Computed values

| Compound | Symmetry | Functional | Result | measured |
|---|---|---|---|---|
| Cs2Ni(CN)4 | I4/mcm | hybrid DFT (HSE06) | theoretical minimum direct energy gap 2.98 eV; theoretical fundamental gap including spin–orbit effects 2.98 eV | - |
| lanthanum arsenate | I41/amd | hybrid DFT (HSE06) | theoretical minimum direct energy gap 6.19 eV; ρ 5.15 g cm⁻³; ΔE vs. competing phases -169 meV per atom | - |
| TlSe-type thallium indium disulfide | I4/mcm | hybrid DFT (HSE06) | theoretical minimum direct energy gap 1.40 eV; theoretical fundamental gap including spin–orbit effects 1.18 eV | TlInS2 (monoclinic layered, C2/c): smallest direct gap 2.28 eV (300 K, optical measurements), band gap 2.23 eV (300 K, optical measurements) |
| vanadium pentoxide | Pmmn | hybrid DFT (HSE06) | theoretical minimum direct energy gap 4.07 eV; ρ 3.12 g cm⁻³; ΔE vs. competing phases -34 meV per atom | smallest direct gap 2.3 eV (powder, diffuse reflectance), density 3.36 g/cm³ (293 K) |
| calcium peroxide | C2/c | hybrid DFT (HSE06) | theoretical minimum direct energy gap 5.33 eV | - |
| AsTe3 | P-3 | hybrid DFT (HSE06) | theoretical minimum direct energy gap 0.43 eV; theoretical fundamental gap including spin–orbit effects 0.05 eV | - |
| Bi2B3Br3 | P1 | hybrid DFT (HSE06) | theoretical minimum direct energy gap 2.11 eV | - |
| Bi2Al8O15 | C2/c | hybrid DFT (HSE06) | theoretical minimum direct energy gap 3.51 eV | - |
| Li4NiHfO6 | C2 | hybrid DFT (HSE06) | theoretical minimum direct energy gap 3.13 eV | - |
| AgMgInSe3 | Cm | hybrid DFT (HSE06) | theoretical minimum direct energy gap 1.25 eV | - |
| wurtzite magnesium sulfide | P63mc | r2SCAN+rVV10 | theoretical minimum direct energy gap 4.11 eV | - |
| WSi2P4 | P63/mmc | hybrid DFT (HSE06) | theoretical minimum direct energy gap 1.10 eV | - |
| Li2CdSnS4 | C2/m | HSE06+D3 | theoretical minimum direct energy gap 2.57 eV; theoretical fundamental gap including spin–orbit effects 2.57 eV; ρ 3.48 g cm⁻³; ΔE vs. competing phases 71 meV per atom | Li2CdSnS4 (Pmn21): band gap 3.26 eV (powder, diffuse reflectance) |
| MgZn2S3 | Cmc21 | hybrid DFT (HSE06) | theoretical minimum direct energy gap 3.78 eV; ρ 3.33 g cm⁻³; ΔE vs. competing phases 11 meV per atom | - |
| TlMg5Cd2InSe8 | P2/m | DFT (r2SCAN) | theoretical minimum direct energy gap 1.12 eV | - |
| K2Ba4Ni5TeO18 | P-3m1 | r2SCAN+U | theoretical minimum direct energy gap 1.80 eV | - |